DFT results

Crystal	Symmetry	System	Functional	V/N [A^3/atom]	lab value
RbZn2BO3Cl2	R32	-	MACE-MPA-0 (machine-learned potential)	22.3	-
La2Sc3P4As	Imm2	-	r2SCAN	22.9	-
rhombohedral boron monosulfide	-	-	r2SCAN+rVV10	13.7	-
AlGaB2N4	No. 6	+3% biaxial strain in the (010) plane	LAK	8.8	-
VRu2Ga	Fm-3m	-	MS-PBEl	13.4	-
CrHf4	No. 87	-	HSEsol	19.9	-
Al2PBi	I-42d	-	HSE06	25.5	-
chalcopyrite CuInSe2	I-42d	-	LDA	23.3	volume 24.29 Å³/atom (diffraction)
lanthanum yttrium oxide	No. 12	-	r2SCAN+rVV10	14.9	-
PtLaP	No. 194	-	SevenNet-0 (machine-learned potential)	21.4	-
Rh6Os3Nb2Ta	No. 12	-	r2SCAN	14.6	-
YSbO2F2	P-4m2	-	LDA	12.9	-